DFT results

As measured, RuZrP (P-62m) has a band gap of 0 eV (a metal, no gap). We ran DFT-r2SCAN on h-RuZrP and found that its theoretical band-gap energy is 0.0 eV.
We ran DFT-r2SCAN on Ag₅Na (space group P6/mmm) and found that its mass density is 7.57 g/cc, its energy above the lowest-energy combination of other phases is 40 meV atom⁻¹, its atomisation energy per atom is 2.57 eV per atom and its N(E_F) is 0.27 per eV per atom.
When Mo₂Sc₅ (space group I4/mmm) is calculated with DFT-r2SCAN, the enthalpy of formation is 0.1 eV per atom.
When the (10-12) surface of hexagonal Co2Ge (space group P63/mmc) is calculated with DFT-r2SCAN (remark: perhaps lowered by a distortion), the surface energy γ is 1.4 J/m².